First-principles data

Formula	Symmetry	Theory	Result	experimental value
A15 Mo3Si	-	PBE	elastic shear modulus 129 GPa; modulus of elasticity 330 GPa	Young's modulus 304.11 GPa
BiLuO2Te	Cmcm	r2SCAN+D4	E_form -2.1 eV per atom	-
Fe(OH)2F	C2221	r2SCAN	cell volume per atom 11 Å^3/atom	-
PtSiS	Pca21	HSE06	theoretical min. direct gap 2.34 eV	-
CaO2	C2/c	r2SCAN	E_form -2.2 eV per atom	CaO2 (C11, I4/mmm): formation enthalpy -652.7 kJ/mol (298.15 K)
IrLaSe3	Pnma	r2SCAN+rVV10	E_form -1.3 eV per atom	-
CePtCu4	F-43m	r2SCAN	cell volume per atom 15 Å^3/atom	-
OsZr5Sb3	P63/mcm	r2SCAN	cell volume per atom 22 Å^3/atom	-
FeLuO3	Pnma	r2SCAN+rVV10	cell volume per atom 12 Å^3/atom	volume 10.94 Å³/atom (diffraction)
FeK2Cl6	Fm-3m	PBE	density 2.40 g/cm^3; cohesive energy E_c 2.96 eV per atom	-
Tl2Au3Na2	P6/mmm	r2SCAN	E_form -0.2 eV per atom	-
VLi3S4	I-42m	HSE06	theoretical min. direct gap 2.83 eV	-
RhCsF4	I4/mcm	r2SCAN	density 5.23 g/cm^3; cohesive energy E_c 3.87 eV per atom	-
KHP2O6	P1	r2SCAN	E_form -2.1 eV per atom	-
KPO2F2	Pnma	PBE0	cell volume per atom 16 Å^3/atom	volume 15.87 Å³/atom (diffraction)
Mn6Ru2Ag	I4/mmm	r2SCAN	total magnetic moment per atom 0.0 μB/atom	-
Li2MnOSe	P4/mbm	r2SCAN	cell volume per atom 13 Å^3/atom	-
NbRhSi	Pnma	PBE	total magnetic moment per atom 0.0 μB/atom	-
CrMn4Se5	C2221	r2SCAN	max. atomic moment 4.37 μB; μ_0M_s 0.00 T; energy advantage of parallel spin alignment over the best alternative arrangement -122 meV per magnetic atom	-
NbKF6	P42/mcm	PBE	total magnetic moment per atom 0.0 μB/atom	-
AuBaGe3	I4mm	r2SCAN	cell volume per atom 23 Å^3/atom	-
SnInZnN3	Cc	HSE06 with spin-orbit coupling	difference between the direct and fundamental band gaps (HSE06+SOC) 0.00 eV; HSE06 band gap reduction due to spin-orbit coupling 0.00 eV	-
AgTl2SbSe4	R3m	r2SCAN	density 7.66 g/cm^3; signed distance to the hull of all other phases (positive above) 29 meV per atom; cohesive energy E_c 2.76 eV per atom; density of states at the Fermi level 0.17 per eV per atom	-
HfGeSe	P4/nmm	PBE	density 9.56 g/cm^3; signed distance to the hull of all other phases (positive above) -22 meV per atom; cohesive energy E_c 5.18 eV per atom; density of states at the Fermi level 0.14 per eV per atom	density 9.8 g/cm³ (tetragonal, X-ray density from lattice parameters)